First-principles data

Formula & Space group & Case & lab value & Method & Remark & Volume [Å³/atom] \\
\hline
Au$_5$Sn & R32 & - & volume 17.88 Å³/atom (diffraction) & PET-OMat-S (machine-learned potential) & - & 19 \\
AlInGa2Sb4 & Pm & +0.8% biaxial strain in the (001) plane & - & DFT (PBE) & doubtful: the k-mesh, or the interpolation on it, may be too coarse & 32 \\
AlB2-type molybdenum diboride & - & - & volume 8.14 Å³/atom (diffraction) & r2SCAN meta-GGA & - & 9 \\
fcc gold & - & - & volume 16.88 Å³/atom (293 K, diffraction) & MACE-MPA-0 (machine-learned potential) & - & 18 \\
FeLiNbO$_4$ & Imma & -2.4% uniaxial strain along [100] & - & DFT-LDA & - & 11 \\
InO$_3$W & Pm$\bar{3}$m & -1.5% uniaxial strain along [001] & - & DFT (PBEsol) & - & 12 \\
rocksalt titanium monocarbide & Fm$\bar{3}$m & - & volume 10.13 Å³/atom (diffraction) & DFT (PBE) & - & 10 \\
BBrN$_2$Sr$_2$ & R$\bar{3}$m & - & - & revPBE+D3(BJ) & - & 21 \\
HfV4C3 & P63/mmc & at 5 GPa & - & r2SCAN meta-GGA & - & 11 \\
GeHfO$_8$Si$_2$ & Pmmm & - & - & DFT (PBE) & - & 10 \\
SeTe$_2$Zn$_3$ & I$\bar{4}$m2 & +2.4% uniaxial strain along [001] & - & SevenNet-l3i5 (machine-learned potential) & - & 28 \\
Cu4OS & P-43m & +1% uniaxial strain along [111] & - & PBE+D3(BJ) & - & 16 \\
B$_2$N$_7$Sc$_4$Y & Cm & - & - & PET-OMat-S (machine-learned potential) & - & 12 \\
Mg2Co3Ni3C2 & P-4m2 & - & - & DFT (PBEsol) & - & 11 \\
Al$_3$BN$_4$ & P3m1 & - & - & DFT (PBE) & - & 10 \\
Co$_2$NiRuSi$_8$ & Cmmm & +1% biaxial strain in the (001) plane & - & DFT (PBEsol) & - & 13 \\